{"compound": "RuSe2", "space_group": "C2/m", "system": "ultrathin sheet, 2 layers", "method": "r2SCAN+D3(BJ)", "E_vac − E_VBM [eV]": 5.3}
{"compound": "CuAgBiF8", "space_group": "Cm", "method": "optB88-vdW", "magnetic moment per atom [Bohr magnetons per atom]": 0.0}
{"compound": "(010) Ga3PAs2 surface", "space_group": "Cmc2_1", "system": "10.2 Å film", "method": "PBEsol", "E_vac − E_CBM [eV]": 3.9}
{"compound": "(10-10) YCu3Ga2 surface", "space_group": "P6_3/mmc", "system": "3.5 Å film", "method": "HISS", "density of states N(E) averaged over approximately EF ± 0.2 eV [states/eV per atom]": 0.325}
{"compound": "K3CaHP2O8", "space_group": "C2/m", "system": "neutral Ca vacancy, 60-atom cell, from the pure elements", "method": "r2SCAN", "energy of formation [eV]": 10.7}
{"compound": "YLu3S3O4", "space_group": "Amm2", "method": "r2SCAN", "mass density [g/cc]": 7.210, "average distance from each atom to its closest neighbor [Å]": 2.247, "cell parameter a [Å]": 8.059, "cell parameter along the b axis [Å]": 3.709, "lattice constant c [Å]": 11.93, "average nearest-neighbor distance around Y (CN = 4) [Å]": 2.215}
{"compound": "CsIBr2", "space_group": "R-3m", "system": "(10-10) surface, 7.4 Å film", "method": "HSE06", "calculated Eg (direct) [eV]": 2.967}
{"compound": "ordered Sc4Se2.5S0.5", "space_group": "Immm", "method": "r2SCAN", "density of states N(E) averaged over approximately EF ± 0.4 eV [states/eV per atom]": 0.591, "ΔE_mix vs. Cmmm Sc4S3 and Cmmm Sc4Se3 [meV per atom]": 8.352}
{"compound": "InYAl2N4", "space_group": "P3m1", "system": "neutral Y vacancy defect, under +3% of biaxial strain in the (0001) plane (on the ordered crystal's own axes), 32-atom cell, from the pure elements", "method": "PET-OMat-S (machine-learned potential)", "energy of formation [eV]": 8.8}
{"compound": "BeCd3TeSe3", "space_group": "R3m", "method": "PBEsol+D3(BJ)", "calculated E_gap [eV]": 0.9}
{"compound": "Cd6SSe2Te3", "space_group": "P-4m2", "system": "neutral Se vacancy, 24-atom cell, from the pure elements", "method": "r2SCAN+D4", "energy of formation [eV]": 2.8}
{"compound": "InGaSeTe", "space_group": "P3m1", "system": "neutral Se vacancy defect (site 2 of 3), 36-atom cell, from the pure elements", "method": "LDA", "remark": "doubtful: it includes the strain energy of another functional's geometry", "energy of formation [eV]": 2.9}
{"compound": "Hg2ZnTe3", "space_group": "P3m1", "system": "(11-20) surface, 6.7 Å film", "method": "HSE06", "calculated E_gap [eV]": 1.7}
{"compound": "Cs2Rb2Cd4Sb3As", "space_group": "I4mm", "method": "PBEsol", "bulk elastic modulus [GPa]": 20}
{"compound": "Mg5ZnO6", "space_group": "R32", "system": "In substituting for Zn, 1 in 4", "method": "r2SCAN", "calculated width of the largest electronic gap close to EF [eV]": 3.044, "calculated energy separation between the highest filled and lowest empty states [eV]": 0.000}
{"compound": "Sc3ZrO6", "space_group": "P21/m", "system": "Br substituting for O (site 2 of 6), 1 in 24", "method": "BEEF-vdW", "remark": "doubtful: it includes the strain energy of another functional's geometry", "ΔE_sub [eV]": 6.5}
{"compound": "Hf3Ta4C7", "space_group": "Cm", "system": "B substituting for C (site 6 of 7), 1 in 21", "method": "PET-OMat-S (machine-learned potential)", "ΔE_sub [eV]": 0.6}
{"compound": "Y2Rh3Ge", "space_group": "R-3m", "system": "La-on-Y substitution, 1 in 8", "method": "r2SCAN", "cell parameter a [Å]": 5.591, "lattice constant c [Å]": 11.85, "average distance from the dopant site to its 16 nearest neighbors [Å]": 3.202, "relative variation of the volume per atom [%]": 0.946}
{"compound": "orthorhombic NiSi", "space_group": "Pnma", "experiment": "band gap 0 eV (metallic, no gap)", "method": "HSEsol", "calculated E_gap [eV]": 0.0}
{"compound": "YB6", "space_group": "Pm-3m", "system": "Mg-on-Y substitution, 1 in 8", "method": "r2SCAN", "cell parameter a [Å]": 4.098, "average distance from the dopant site to its 24 nearest neighbors [Å]": 3.087, "relative variation of the volume per atom [%]": 0.690}
{"compound": "Ti3VC2N2", "space_group": "P4/mmm", "system": "neutral V vacancy, 32-atom cell", "method": "PBEsol+DMFT", "largest paramagnetic-state d-shell local moment at long times [Bohr magnetons]": 0.242, "largest instantaneous d-shell moment m_inst [Bohr magnetons]": 1.730}
{"compound": "A15 Nb3Al", "space_group": "Pm-3n", "system": "Ir substituting for Al, 1 in 8", "method": "PET-OMAD-S (machine-learned potential)", "ΔE_sub [eV]": -1.0}
{"compound": "Ag2Ga2TeSe3", "space_group": "Fmm2", "method": "N12", "average volume per atom [Å3/atom]": 26}
{"compound": "α-PbO2-type SnO2", "space_group": "Pbcn", "system": "Mn substituting for Sn, 12.5% Mn", "experiment": "SnO2 (Pbcn): band gap 3.74 eV (film, optical transmission)", "method": "LDA+U", "calculated width of the largest electronic gap close to EF [eV]": 1.688, "calculated energy separation between the highest filled and lowest empty states [eV]": 1.688}
{"compound": "monoclinic wolframite ScNbO4", "system": "Ir-on-Sc substitution, 1 in 8", "method": "rev-vdW-DF2", "remark": "doubtful: it includes the strain energy of another functional's geometry", "ΔE_sub [eV]": 8.5}
{"compound": "LaPdAl11", "space_group": "P-1", "system": "neutral O interstitial, 26-atom cell", "method": "PBEsol", "density of states N(E) averaged over approximately EF ± 0.4 eV [states/eV per atom]": 0.390}
{"compound": "(0001) Co2Ga2Sn surface", "space_group": "P-3m1", "system": "14.6 Å film", "method": "PBEsol", "work function φ [eV]": 4.7}
{"compound": "Mg2AuGaSe4", "space_group": "I-42m", "system": "neutral Mg-on-Au antisite, 32-atom cell", "method": "r2SCAN", "average outward relaxation of the first-neighbor shell around the defect [Å]": -0.053, "maximum displacement of a host atom from its unrelaxed position [Å]": 0.059}
{"compound": "Hf2Au2In", "space_group": "P4_2/mnm", "method": "PBEsol", "bulk elastic modulus [GPa]": 148}
{"compound": "La4PdAg3", "space_group": "P4/mmm", "method": "PBEsol", "elastic constant C33 [GPa]": 72.04, "elastic constant C44 [GPa]": 18.26, "Poisson's ratio (Voigt–Reuss–Hill average)": 0.397, "longitudinal sound velocity vl (polycrystalline) [km/s]": 3.163, "transverse wave speed cT in a polycrystalline solid [km/s]": 1.305, "ΘD (elastic) [K]": 149.0}
{"compound": "(110) W2Mo surface", "space_group": "I4/mmm", "system": "11.1 Å film", "method": "r2SCAN", "density of states N(E) averaged over approximately EF ± 0.2 eV [states/eV per atom]": 0.708}
{"compound": "(001) GdScGe surface", "space_group": "I4/mmm", "system": "15.5 Å film", "method": "HSE06", "calculated E_gap [eV]": 0.0}